{"formula": "covellite CuS", "sg": "P63/mmc", "xc": "HSE06", "computed band-gap energy [eV]": 0.00}
{"formula": "orthorhombic KGaSnSe4", "sg": "I222, #23", "case": "geometry from r2SCAN plus rVV10 nonlocal correlation", "xc": "HSE06", "computed band-gap energy [eV]": 2.60, "expt.": "KGaSnSe4 (γ, cubic, Pa-3): band gap = 2.1 eV"}
{"formula": "ilmenite-type NaBiO3", "xc": "HSE06, corrected for spin-orbit coupling", "computed band-gap energy [eV]": 2.81, "expt.": "band gap = 2.53 eV"}
{"formula": "B1 SrTe", "case": "geometry from r2SCAN plus rVV10 nonlocal correlation", "xc": "r2SCANh", "computed band-gap energy [eV]": 2.61, "expt.": "smallest direct gap = 3.6 eV (optical spectroscopy)"}